Simulation summary

PBEsol gives Rb$_{2}$Pd$_{3}$Te$_{4}$ (Fddd, #70) a hole effective mass (harmonic mean over directions) of 0.638 m_e.

PBE gives Sc$_{2}$InAlN$_{4}$ (P2/m, #10) (-1% biaxial strain in the (010) plane) (remark: doubtful) a hole effective mass (harmonic mean over directions) of 0.462 m_e.

As measured, WSe2 (monolayer, P63/mmc) has a hole mass of 0.45 m_e (monolayer, temperature dependence of Shubnikov-de Haas oscillation amplitude). LDA predicts that 2H-tungsten(IV) selenide (+1% biaxial strain in the (0001) plane, other dimensions held) has a hole effective mass (harmonic mean over directions) of 0.808 m_e, a strain energy of 2.997 meV per atom and a mean in-plane stress σ$_{∥}$ (positive = tensile) of 2.408 GPa.

r2SCAN predicts that Mg$_{2}$GeSnO$_{6}$ (Cc, #9) has a hole effective mass (harmonic mean over directions) of 4.416 m_e.

MS2 predicts that NaLaHfSnO6 (I-4) (+1.6% uniaxial strain along [110], other dimensions held) (remark: doubtful) has a hole effective mass (harmonic mean over directions) of 1.795 m_e.

PBE+D3(BJ) predicts that HfTiF$_{8}$ (P2, #3) (remark: doubtful) has a hole effective mass (harmonic mean over directions) of 6.088 m_e.

LDA gives Sr$_{2}$SnPbO$_{6}$ (I4/m, #87) a hole effective mass (harmonic mean over directions) of 1.742 m_e and an energy per atom referenced to the Pmm2 structure of -92.08 meV per atom.

rev-vdW-DF2 predicts that AlB3N4 (Imm2) (remark: doubtful) has a hole effective mass (harmonic mean over directions) of 1.061 m_e.

PBEsol gives SnSiO$_{4}$ (P2, #3) (+1.5% uniaxial strain along [010]) (remark: doubtful) a hole effective mass (harmonic mean over directions) of 4.870 m_e.

LDA gives Mg$_{3}$GeO$_{4}$ (Cm, #8) (remark: doubtful) a hole effective mass (harmonic mean over directions) of 1.949 m_e.

LDA predicts that potassium hexabromoselenate(IV) (K$_{2}$SeBr$_{6}$) (Fm$\bar{3}$m, #225) (+2% uniaxial strain along [110]) (remark: doubtful) has a hole effective mass (harmonic mean over directions) of 0.821 m_e.

PBEsol predicts that cubic Sr2NiWO6 (Fm-3m) (-2.4% biaxial strain in the (111) plane) (remark: doubtful) has a hole effective mass (harmonic mean over directions) of 0.689 m_e.

PW91 predicts that Li$_{2}$TaNbO$_{6}$ (R$\bar{3}$, #148) has a hole effective mass (harmonic mean over directions) of 1.732 m_e.

vdW-DF2 predicts that K$_{2}$CdF$_{2}$Cl$_{2}$ (I4/mmm, #139) has a hole effective mass (harmonic mean over directions) of 0.979 m_e.

LDA gives GeSi$_{2}$N$_{4}$ (P2$_{1}$/m, #11) (+1% biaxial strain in the (001) plane) a hole effective mass (harmonic mean over directions) of 1.084 m_e, a strain energy of 2.820 meV per atom and a mean in-plane stress σ$_{∥}$ (positive = tensile) of 4.192 GPa.

vdW-DF gives ZrSn4S10 (P-3m1) a hole effective mass (harmonic mean over directions) of 1.656 m_e.

r2SCAN predicts that ScInO3 (R32) (+2% biaxial strain in the (0001) plane, other dimensions held) has a hole effective mass (harmonic mean over directions) of 1.531 m_e and a mean in-plane stress σ$_{∥}$ (positive = tensile) of 8.469 GPa.

PBE+D4 gives ZnCdSeTe (Pmm2, #25) (-2% uniaxial strain along [010]) a hole effective mass (harmonic mean over directions) of 0.167 m_e, a strain energy of 2.035 meV per atom and an applied uniaxial stress (σ > 0 for tension) of -1.052 GPa.

LDA predicts that SrPbSnTiO$_{6}$ (I$\bar{4}$, #82) has a hole effective mass (harmonic mean over directions) of 1.256 m_e.

rev-vdW-DF2 gives MnSnCl6 (R3) (+1% biaxial strain in the (0001) plane) (remark: doubtful) a hole effective mass (harmonic mean over directions) of 5.138 m_e.

optB88-vdW predicts that a freestanding sheet of ZrSSe (+1.5% biaxial strain in its plane) has a hole effective mass (harmonic mean over directions) of 0.217 m_e, a strain energy of 4.939 meV per atom and a mean normal membrane stress (tension positive) of 1.265 N/m.

PBEsol predicts that gallium orthoborate (GaBO$_{3}$) (R$\bar{3}$c, #167) (on the lattice of AlBO3) (remark: doubtful) has a hole effective mass (harmonic mean over directions) of 1.394 m_e.

LDA predicts that SnGeSi$_{2}$O$_{8}$ (P2/m, #10) has a hole effective mass (harmonic mean over directions) of 1.317 m_e.

MS2 predicts that LiCuIn$_{2}$Se$_{4}$ (I$\bar{4}$, #82) (-1% biaxial strain in the (001) plane) has a hole effective mass (harmonic mean over directions) of 0.312 m_e.